Formula & Space group & Theory & Largest spin moment on one atom [μB] & lab value \\
\hline
α-chromia & - & GGA-PBE & 2.563 & ordered moment 2.8 μB (corundum, for Cr, neutron diffraction) \\
CrKNa$_2$F$_6$ & Fm$\bar{3}$m & PBE+U & 2.811 & - \\
NiCdMgF$_6$ & P$\bar{3}$1c & r²SCAN & 1.760 & - \\
NbCr2Ru3B3 & Pmma & GGA-PBE & 0.230 & - \\
V$_3$CaRbO$_9$ & P$\bar{6}$c2 & PBE+U & 0.000 & - \\
Co$_3$Fe$_2$Mn & Cmmm & LDA & 2.885 & - \\
manganese sulfide & R$\bar{3}$m & PBE+U & 4.493 & MnS (Fm-3m): ordered moment 4.54 μB (powder, for Mn, 4.2 K, neutron diffraction) \\
Zr$_2$NiCu$_2$F$_{14}$ & C2/m & PBE+U & 1.850 & - \\